r2SCAN run on ZnO (space group F-43m) finished: gap slope with pressure = 9.5 meV/GPa, calculated gap slope with log volume = -1.43 eV, calculated least direct gap slope with log volume = -1.43 eV, hydrostatic bulk modulus = 150 GPa [experiment: ZnO (wurtzite, P63mc): pressure slope of the gap = 24.7 meV/GPa (6 K, A valence band), bulk modulus = 144 GPa (single crystal, average computed from measured stiffnesses)]
r²SCAN+rVV10 run on C₅H₁₀CuO₆ (space group P2₁) finished: gap slope with pressure = 16.4 meV/GPa, calculated gap slope with log volume = -0.40 eV, calculated least direct gap slope with log volume = 0.96 eV, log moment slope with log volume = 0.02, hydrostatic bulk modulus = 24.4 GPa
r2SCAN run on orthorhombic inverse perovskite Ca₃SiO (space group Pnma) finished: gap slope with pressure = -41.8 meV/GPa, calculated gap slope with log volume = 2.67 eV, calculated least direct gap slope with log volume = 2.67 eV, hydrostatic bulk modulus = 64.0 GPa
r²SCAN+rVV10 run on PtOF₂ (space group Pca2₁) finished: gap slope with pressure = 18.9 meV/GPa, calculated gap slope with log volume = -1.29 eV, calculated least direct gap slope with log volume = -1.53 eV, hydrostatic bulk modulus = 68.4 GPa
r2SCAN run on chromium dinitride (space group P6₃/mmc) finished: gap slope with pressure = 6.1 meV/GPa, calculated gap slope with log volume = -1.99 eV, calculated least direct gap slope with log volume = -1.99 eV, hydrostatic bulk modulus = 327 GPa [experiment: bulk modulus = 286 GPa (in situ high-pressure X-ray diffraction)]
r²SCAN+rVV10 run on ordered Hg₀.₅Cd₀.₅S (space group I4̄2d) finished: gap slope with pressure = 28.5 meV/GPa, calculated gap slope with log volume = -1.78 eV, calculated least direct gap slope with log volume = -1.78 eV, hydrostatic bulk modulus = 62.6 GPa
r²SCAN+U run on VTaInO₆ (space group C2/c) finished: gap slope with pressure = -6.2 meV/GPa, calculated gap slope with log volume = 1.08 eV, calculated least direct gap slope with log volume = 0.91 eV, log moment slope with log volume = 0.36, hydrostatic bulk modulus = 175 GPa
r2SCAN run on alpha-rubidium azide finished: gap slope with pressure = 66.8 meV/GPa, calculated gap slope with log volume = -1.40 eV, calculated least direct gap slope with log volume = -1.40 eV, hydrostatic bulk modulus = 21.0 GPa [experiment: bulk modulus = 18.4 GPa (295 K, in-situ high-pressure X-ray diffraction)]